Calculated properties

When α-tin monoxide (space group P4/nmm) is calculated with rev-vdW-DF2, the volume is 17.9 Å³ per atom. Measurements on SnO (P4/nmm) find a volume of 18.13 Å³/atom (296 K, diffraction).
We ran PBE on ordered Sn<sub>0.25</sub>Ge<sub>0.75</sub> (space group P3m1) and found that its formation energy is 0.05 eV per atom.
We ran rigid-ion Morse (force field) on Ba2ZrTiO6 (space group P4/mmm) (+1% biaxial strain in the (100) plane) and found that its volume is 14.0 Å³ per atom.
We ran LDA on KBiF4 (space group R-3m) and found that its volume is 16.1 Å³ per atom.
We ran PET-OMat-S (machine-learned potential) on GaAlCO (space group P3m1) (at 5 GPa) and found that its volume is 11.9 Å³ per atom.
We ran PBEsol on Rh5Ga2As (space group Pbam) (+1.5% biaxial strain in the (100) plane) and found that its volume is 13.9 Å³ per atom.
When SnSiGeO<sub>6</sub> (space group P1) is calculated with PBE, the calculated band gap is 2.89 eV.
We ran LDA on ordered Si<sub>2.5</sub>Ge<sub>0.5</sub>P<sub>4</sub> (space group Pm) (remark: doubtful: it includes the strain energy of another functional's geometry) and found that its formation energy is 0.03 eV per atom.
We ran LDA on ordered Sn<sub>0.5</sub>Si<sub>0.5</sub>O<sub>2</sub> (space group C2) (uniaxial strain ∥ [010]: +1.6%) (remark: doubtful) and found that its hole mass (harmonic mean over directions) is 4.913 m_e.
When Sn<sub>3</sub>TiS<sub>8</sub> (space group R-3m) (uniaxial strain ∥ [1-100]: +2%) is calculated with HSE06, the calculated smallest direct gap is 1.404 eV.
When InFe<sub>4</sub>Hf<sub>2</sub>As (space group R-3m) is calculated with MACE-MPA-0 (machine-learned potential), the volume is 14.4 Å³ per atom.
We ran vdW-DF-C09 on MgCd2ZnSe4 (space group Cm) and found that its hole mass (harmonic mean over directions) is 0.267 m_e.
When AuCu3-type In<sub>3</sub>Y (space group Pm-3m) is calculated with PET-OMAD-S (machine-learned potential), the volume is 23.8 Å³ per atom. In experiments on In3Y (Pm-3m), the volume is 24.33 Å³/atom (diffraction).
When L21 SnCuNi<sub>2</sub> is calculated with PBE, the formation energy is -0.12 eV per atom.
When NbTaCN (space group R3m) is calculated with rSCAN, the density of states within about 0.2 eV of the Fermi level is 0.272 states/eV per atom and the mean Fermi velocity is 8.136 10⁵ m/s.
When L12 FeNi3 (space group Pm-3m) is calculated with r2SCAN, the elastic constant C12 is 168.2 GPa, the elastic constant C44 is 146.8 GPa, the largest spin moment on one atom is 3.156 μB, the Poisson's ratio (Hill average) is 0.284, the longitudinal speed of sound in a polycrystal is 6.350 km/s and the transverse speed of sound in a polycrystal is 3.485 km/s. Experimentally, it has a C12 of 153.8 GPa (rectangular parallelepiped resonance), a C44 of 124 GPa (298 K) and an ordered moment of 3 μB (for Fe, ordered alloy, approximate value, neutron scattering).
When ordered Sr<sub>0.5</sub>Ca<sub>0.5</sub>SnO<sub>3</sub> (space group Fm-3m) (under 5 GPa pressure) is calculated with r2SCAN, the lattice constant a is 8.017 Å, the density is 5.944 g/cm³, the mean distance to the nearest neighbour is 2.170 Å, the shortest distance from Ca to its first shell of neighbours is 2.834 Å, the longest distance from Ca to its first shell of neighbours is 2.834 Å and the change in volume is -2.735 %.
When KBiO2 (space group P4mm) is calculated with PBE+D3(BJ) (remark: doubtful), the lattice constant c is 3.872 Å.
We ran HSE06@PBE on aluminum telluride (space group Cc) and found that its calculated band gap is 1.87 eV. In the lab, Al2Te3 (phase not stated) shows a band gap of 2.5 eV.
We ran PBE+U on Mn2GeMoO7 (space group Cm) and found that its largest spin moment on one atom is 4.534 μB.
When CoReGe<sub>2</sub> (space group P2<sub>1</sub>) is calculated with PBEsol, the volume is 13.5 Å³ per atom.
We ran PBEsol on PtAuGe2 (space group Pnnm) and found that its formation energy is -0.20 eV per atom.
When titanium monoantimonide (space group P6<sub>3</sub>/mmc) is calculated with PBE, the volume is 21.8 Å³ per atom.
When Cr<sub>2</sub>NbCN<sub>2</sub> (space group P3m1) is calculated with SevenNet-0 (machine-learned potential), the volume is 9.6 Å³ per atom.
We ran PET-MAD-S 1.6 (machine-learned potential) on tetratantalum hafnium pentacarbide (space group C2/m) (uniaxial strain ∥ [010]: -2.4%) and found that its volume is 11.2 Å³ per atom.
When Ga<sub>2</sub>SbCl (space group R-3m) is calculated with PBE, the density of states within about 0.2 eV of the Fermi level is 0.461 states/eV per atom and the mean Fermi velocity is 5.568 10⁵ m/s.
We ran PBE on K<sub>2</sub>HF (space group P4/mmm) and found that its hole mass (harmonic mean over directions) is 1.224 m_e.
We ran PBE+D3(BJ) on ordered SnS<sub>0.6</sub>Se<sub>1.4</sub> (space group Cm) and found that its shortest distance from Sn to its first shell of neighbours is 2.599 Å and its longest distance from Sn to its first shell of neighbours is 2.735 Å.
When Cu3Au-type AuAg<sub>3</sub> is calculated with PET-OMat-S (machine-learned potential), the lowest optical phonon at the zone centre (negative if imaginary) is 90.62 cm⁻¹.
We ran PW91 on a two-dimensional (2D) nanosheet of MoNbS<sub>3</sub>Se (biaxially strained in plane by +0.5%) and found that its density of states within about 0.2 eV of the Fermi level is 0.562 states/eV per atom.
When SnAsBr (space group P3m1) is calculated with rVV10, the calculated band gap is 0.00 eV.
We ran LDA on cubic BaTiO3 (space group Pm-3m) and found that its calculated band gap is 1.77 eV. In the lab, BaTiO3 (Pm-3m) shows a band gap of 3.41 eV (thermal gap from high-temperature equilibrium conductivity (above 600 C), conductivity minimum vs PO2).